First-principles data

[DFT (PBEsol)] BaTiO3 (Amm2), at 6 GPa: theoretical minimum direct energy gap = 2.048 eV; vs experimental value: BaTiO3 (tetragonal, P4mm) at ambient pressure: smallest direct gap = 3.13 eV (single crystal, 298 K, from k^2 extrapolation, optical absorption edge)
[hybrid DFT (HSE06)] cadmium sulphide (P63mc): theoretical minimum direct energy gap = 2.262 eV; vs experimental value: CdS (sphalerite, F-43m): band gap = 2.42 eV (298 K)
[PBE0] cubic perovskite BZO, -0.75% biaxial strain in the (001) plane: theoretical minimum direct energy gap = 5.709 eV; vs experimental value: unstrained BaZrO3 (cubic perovskite, Pm-3m): smallest direct gap = 4.89 eV (UV-visible transmittance)
[LAK] ordered Hf0.25Zr0.75O2 (C222): theoretical minimum direct energy gap = 4.711 eV
[GW (G0W0@PBE)] tetragonal hafnia, at 3 GPa: theoretical minimum direct energy gap = 6.503 eV; vs experimental value: HfO2 (phase not stated) at ambient pressure: smallest direct gap = 5.9 eV
[GW (G0W0@PBE)] cubic STO (Pm-3m), on the lattice of CaTiO3: theoretical minimum direct energy gap = 3.684 eV; vs experimental value: unstrained SrTiO3 (perovskite, Pm-3m): smallest direct gap = 3.75 eV (ellipsometry)
[PBE0@PBE] CdSeMoO6, two-dimensional (2D) nanosheet: theoretical minimum direct energy gap = 5.790 eV
[DFT (PBE)] Sc2Ge2Se5, two-dimensional (2D) nanosheet: theoretical minimum direct energy gap = 0.840 eV
[DFT (PBE)] MgTe3 (P-421m): theoretical minimum direct energy gap = 0.792 eV
[HSE06@PBE] Pb2ZrSnO6 (Fm-3m): theoretical minimum direct energy gap = 3.674 eV
[HSEsol] epsilon-iron monosilicide, +1.6% biaxial strain in the (001) plane: theoretical minimum direct energy gap = 1.449 eV; vs experimental value: unstrained FeSi (cubic FeSi (B20), P213): smallest direct gap = 0.07 eV (single crystal, 7 K, spectroscopic ellipsometry)
[DFT (PBEsol)] BiGe2SbS5, sheet, +2.25% biaxial strain in its plane: theoretical minimum direct energy gap = 0.690 eV
[DFT (PBEsol)] Mg5Se2Te3 (C2/m): theoretical minimum direct energy gap = 0.888 eV
[HSE03] GaAl2N3 (Cm), Cm order with 50% unlike pairs: theoretical minimum direct energy gap = 4.278 eV; vs experimental value: GaAl2N3 (alloy, P63mc): band gap = 4.87 eV (film, optical transmittance and reflectance)
[HSE06@PBE] SnGeSi4O12 (C2), -0.8% biaxial strain in the (001) plane: theoretical minimum direct energy gap = 5.713 eV
[HSE06@PBE] Mg3Cd4SeTe6 (Cm), +1% biaxial strain in the (001) plane: theoretical minimum direct energy gap = 2.013 eV
[hybrid DFT (HSE06)] SnGeSi4 (P3m1): theoretical minimum direct energy gap = 0.937 eV
[vdW-DF-C09] NaAgO2 (C2/m), +4.5% shear strain between [010] and [100]: theoretical minimum direct energy gap = 0.871 eV
[PBE0@PBE] cubic perovskite barium tin oxide, -1.5% uniaxial strain along [001]: theoretical minimum direct energy gap = 3.257 eV; vs experimental value: unstrained BaSnO3 (cubic perovskite, Pm-3m): smallest direct gap = 3.1 eV (single crystal, optical transmission)
[PBE0@PBE] ordered AlP0.875As0.125 (Pmm2): theoretical minimum direct energy gap = 2.907 eV
[hybrid DFT (HSE06)] cubic diamond (carbon), +1% biaxial strain in the (001) plane: theoretical minimum direct energy gap = 6.688 eV; vs experimental value: unstrained C (diamond, Fd-3m): smallest direct gap = 7.2 eV (298 K)
[DFT (LDA)] K2Zn6O7 (P42/mnm), -0.75% biaxial strain in the (100) plane: theoretical minimum direct energy gap = 0.757 eV
[TPSS] AlB3N2P2 (Cm): theoretical minimum direct energy gap = 0.878 eV
[r2SCAN+D3(BJ)] MgO (Fm-3m): theoretical minimum direct energy gap = 5.885 eV; vs experimental value: band gap = 7.8 eV
[PW91] Al6PAs5 (P3m1): theoretical minimum direct energy gap = 1.656 eV
[HSE06@PBE] Ge2HfN4 (Pm): theoretical minimum direct energy gap = 2.771 eV
[hybrid DFT (HSE06)] As2SeS2, two-dimensional (2D) nanosheet, -2% biaxial strain in its plane: theoretical minimum direct energy gap = 3.078 eV
[DFT (PBEsol)] alumotantite (aluminium tantalate), +0.5% biaxial strain in the (010) plane: theoretical minimum direct energy gap = 3.367 eV
[DFT (LDA)] MoSSe, two-dimensional (2D) nanosheet: theoretical minimum direct energy gap = 1.690 eV
[DFT (PBEsol)] K2Sn2Se5 (C2/c), +2% biaxial strain in the (010) plane, other dimensions held: theoretical minimum direct energy gap = 1.089 eV
[GW (G0W0@PBE)] Ga2Al2PAs3 (P-4m2), -0.5% biaxial strain in the (001) plane: theoretical minimum direct energy gap = 1.873 eV
[hybrid DFT (HSE06)] HfSnS4 (P2/m), +3% biaxial strain in the (100) plane: theoretical minimum direct energy gap = 0.807 eV